Calculated properties

DFT (PBEsol) run on Pt₁₁Ge₆ (Amm2) finished: ΔHf = -0.39 eV atom⁻¹
r2SCAN meta-GGA run on Heusler GaTiNi₂ finished: modulus of elasticity in shear = 56 GPa, Young's modulus E = 153 GPa
r2SCAN meta-GGA run on Ir₃Rh₂Os (Cmmm) finished: modulus of elasticity in shear = 221 GPa, Young's modulus E = 548 GPa
DFT (PBEsol) run on AlIn₂Ni₁₂Te₂ (I4mm) finished: density ρ = 8.93 g/cc, ΔE vs. competing phases = 24 meV atom⁻¹, DOS at the Fermi level = 0.80 per eV per atom
r2SCAN+rVV10 run on Ba₈Sb₅I (I-4) finished: ionisation energy of a hydrogen-like donor = 31.5 meV, hydrogenic donor radius = 12.4 Å, total (electronic + ionic) dielectric constant ε0 for screening of a point charge = 18.3
HSE06 hybrid DFT run on Ag2MoO4 (Fd-3m) finished: computed bandgap = 3.60 eV; vs expt.: optical gap = 3.38 eV (the highest of five samples, the lowest being 3.30 eV, at an unstated temperature, by diffuse reflectance, on a powder)
r2SCAN meta-GGA run on ZrTe₂O₆ (P2₁) finished: clamped-ion dielectric permittivity ε(∞) = 3.98, lowest zone-centre optical mode frequency = 42 cm⁻¹, highest zone-centre vibrational frequency including the LO shift = 879 cm⁻¹
r2SCAN meta-GGA run on Zr₁₀Hf₆LiO₂₉N (P1) finished: V/N = 12.0 Å^3/atom
r2SCAN meta-GGA run on face-centered cubic palladium finished: magnetic moment = 0.42 μB per atom
r2SCAN+rVV10 run on Ge3SeS2 (C2/m) finished: bulk modulus = 35 GPa
r2SCAN+rVV10 run on GaAl3Sb4 (Pmn21), (010) surface finished: valence band maximum below the vacuum level = 4.97 eV
r2SCAN meta-GGA run on chalcopyrite BeCN₂ finished: electronic dielectric permittivity εel (r2SCAN meta-GGA) = 4.60
the study of doping limits (r2SCAN+rVV10, against HSE06's band edges) run on Al₃TeS₂ (Cm) finished: VBM-referenced Fermi energy at the hole-doping limit = -0.21 eV, n-type doping limit below the conduction band minimum = -0.55 eV, max(n-type doping limit below CBM, p-type doping limit above VBM) = -0.21 eV
HSE06 hybrid DFT run on SnIn₂HgP₄ (I-42m) finished: computed bandgap = 0.90 eV
r2SCAN meta-GGA run on GaRu₂Dy₂Si₃ (P2₁/m), neutral V_{Dy}, Dy-rich finished: defect formation enthalpy ΔHf = 4.55 eV
r2SCAN+rVV10 run on Hg₁₀GdLiSe₄S₈ (P1) finished: density ρ = 7.49 g/cc, ΔE vs. competing phases = 85 meV atom⁻¹, atomization energy per atom = 2.50 eV atom⁻¹
r2SCAN+U run on FeNiMg₆O₈ (Immm) finished: maximum on-site magnetic moment = 3.46 Bohr magnetons, Js = 0.00 T, energy by which FM order is favored over the best competing order = -3 meV per magnetic atom
r2SCAN+rVV10 run on ScTiSb (P4/nmm) finished: density ρ = 5.72 g/cc, ΔE vs. competing phases = -25 meV atom⁻¹, atomization energy per atom = 4.81 eV atom⁻¹, DOS at the Fermi level = 0.73 per eV per atom
r2SCAN meta-GGA run on half-Heusler niobium iron antimonide finished: computed bandgap = 0.74 eV; vs expt.: band gap = 0.41 eV (room-temperature FTIR reflectance)
r2SCAN meta-GGA run on Al₇ZnAg₈O₁₆ (R-3m) finished: magnetic moment = 0.03 μB per atom
a Pourbaix diagram (r2SCAN+rVV10, with tabulated energies of ions and oxides) run on ReTl₇P₈O₁₆F₁₆ (C2/m), pH: 7 finished: Pourbaix decomposition energy at pH 7 and 1.23 V = 0.70 eV atom⁻¹, atomic fraction lost to dissolution or gas evolution at pH 7 and 1.23 V (excluding O and H) = 78 %, volume ratio of oxygen-containing solid products to the parent phase at pH 7 and 1.23 V = 0.3
r2SCAN meta-GGA run on Ir₇Ca₄As₆ (Im-3m) finished: bulk modulus = 145 GPa
band alignment in G0W0 (on r2SCAN's bands) run on SrLi₂S₂ (P-3m1), (0001) facet finished: IP (G0W0, most stable surface) = 5.98 eV, EA (G0W0, most stable surface) = 0.74 eV
r2SCAN+rVV10 run on Zn₂Ni₅LiGeAs (R3m) finished: density ρ = 8.37 g/cc, ΔE vs. competing phases = 92 meV atom⁻¹, atomization energy per atom = 3.93 eV atom⁻¹, DOS at the Fermi level = 0.53 per eV per atom